First-principles data

Calculations on Ge2N2O (space group Cmc2_1) (ε_[010] = -1%, uniaxial) with DFT-LDA yield a calculated band gap of 3.3 eV.

With PBE0, we obtain for Li2CaPbCl6 (space group R3) a calculated smallest direct gap of 5.955 eV.

Calculations on C4H7I2NS2 (space group Cc) (ε_[010] = +2.4%, uniaxial) with r²SCAN+D3(BJ) yield a mean electronic relative permittivity of 3.567 and a long-wavelength refractive index (mean over directions) of 1.889.

Calculations on ScInS2 (space group P6_3/mmc) (under biaxial strain of +1% in the (10-10) plane) with MGGAC yield a mean electron effective mass of 0.44 electron masses.

Calculations on ceria (CeO2) with DFT (PBEsol) yield a volume of 13 Å³ per atom. In the lab, it shows a volume of 13.20 Å³/atom (diffraction).

Calculations on Cl (space group Pbca) (P = 2 GPa) with DFT-LDA yield a volume of 20 Å³ per atom. In the lab, Cl (Cmce) at ambient pressure shows a volume of 28.86 Å³/atom (113 K, diffraction).

Calculations on YSeCl (space group Pmmn) (in the YSCl lattice) with HSE06+D3 yield a mean distance to the nearest neighbour of 2.667 Å and a mean distance from the Se site to its 4 nearest neighbours of 2.790 Å.

With r2SCAN meta-GGA, we obtain for ZrNbFe2Ir2Ga2 (space group P-4m2) a density of states within about 0.2 eV of the Fermi level of 0.302 states/eV per atom, a spin polarisation near the Fermi level of 72.56 % and a largest spin moment on one atom of 0.880 μB.

Calculations on CTe2 (space group Pbcn) (at 1 GPa) with MS1 (remark: doubtful) yield a mean electron effective mass of 0.53 electron masses.

With DFT-LDA, we obtain for CaHgGe (space group P4/nmm) a formation energy of -0.5 eV per atom.

Calculations on CoNi2Ag3Al6 (space group Pm) with DFT (PBEsol) yield a volume of 14 Å³ per atom.

Calculations on BaTeH6 (space group C2) with r2SCAN meta-GGA (remark: without LO-TO splitting) yield a highest zone-center phonon frequency of 1855 cm⁻¹.

With DFT (PBEsol), we obtain for Lu4ZrAg5 (space group P4/mmm) (+3.6% [001]/[110] shear strain) a density of states within about 0.2 eV of the Fermi level of 0.777 states/eV per atom, an energy relative to the unstrained cell of 3.670 meV/atom and a shear stress of 1.603 GPa.

With r2SCAN meta-GGA, we obtain for TiTaO4 (space group I-4m2) a density of states within about 0.2 eV of the Fermi level of 0.380 states/eV per atom, a spin polarisation near the Fermi level of 82.41 % and a largest spin moment on one atom of 0.682 μB.

With r2SCAN meta-GGA, we obtain for Cu2Ga4S6IBr (space group P1) (P = 3 GPa) (remark: doubtful) a mean electron effective mass of 0.27 electron masses.

With HSE06 hybrid DFT, we obtain for hexagonal ZrO (space group P-62m) (+1% biaxial strain in the (0001) plane) a density of states within about 0.2 eV of the Fermi level of 0.025 states/eV per atom.